First-principles data

BaH5O3Br (P4/nmm, No. 129), F-for-O substitution (1-fold site), 1 of 12 replaced
functional: r²SCAN+D3(BJ)
calculated widest gap near the Fermi level: 5.057 eV
calculated gap between filled and empty levels: 0.000 eV

RbKTeF6 (P3, No. 143)
functional: DD-r²SCANH
calculated widest gap near the Fermi level: 8.650 eV
calculated gap between filled and empty levels: 8.650 eV

1T-PtS2
functional: r²SCAN+rVV10
calculated widest gap near the Fermi level: 0.853 eV
calculated gap between filled and empty levels: 0.853 eV
experimental value: band gap 0.95 eV

wurtz-stannite Cu2MnSiS4, neutral Si-on-Cu antisite, calculated in a cell of 32 atoms
functional: MS-PBEl
calculated widest gap near the Fermi level: 0.774 eV
calculated gap between filled and empty levels: 0.774 eV

AlNbO4 (P2, No. 3), Ta-for-Nb substitution (site 2 of 2), 16.7% Ta doping
functional: HSE06
calculated widest gap near the Fermi level: 4.806 eV
calculated gap between filled and empty levels: 4.806 eV

SrAlNbO5 (C2/c, No. 15)
functional: HSE06
calculated widest gap near the Fermi level: 4.822 eV
calculated gap between filled and empty levels: 4.822 eV

Zn2HfO4 (Pbam, No. 55), Ta-for-Hf substitution, 1 of 4 replaced
functional: HSE06
calculated widest gap near the Fermi level: 3.154 eV
calculated gap between filled and empty levels: 0.803 eV
net spin moment of the cell: 1 μB
largest spin moment on one atom: 0.726 μB

CsLi2H6N3 (Cmcm, No. 63), Cd-for-Li substitution, 12.5% Cd doping
functional: HSE06
calculated widest gap near the Fermi level: 3.009 eV
calculated gap between filled and empty levels: 0.000 eV

NaAlF4 (P21/m, No. 11), Zn-for-Al substitution, 1 of 4 replaced
functional: SCAN0
calculated widest gap near the Fermi level: 7.598 eV
net spin moment of the cell: 1 μB
largest spin moment on one atom: 0.292 μB

ZrMoO5 (C2/c)
functional: LDA
calculated widest gap near the Fermi level: 2.106 eV
calculated gap between filled and empty levels: 2.106 eV

Ga2PSb (P1, No. 1)
functional: HSE06
calculated widest gap near the Fermi level: 0.826 eV
calculated gap between filled and empty levels: 0.826 eV

BaZrO3 (I4/mcm, No. 140), Pd-for-Zr substitution, 1 of 6 replaced
functional: HSE06
calculated widest gap near the Fermi level: 2.635 eV
calculated gap between filled and empty levels: 2.635 eV
experimental value: undoped BaZrO3 (Pm-3m): band gap 4.93 eV (powder, diffuse reflectance)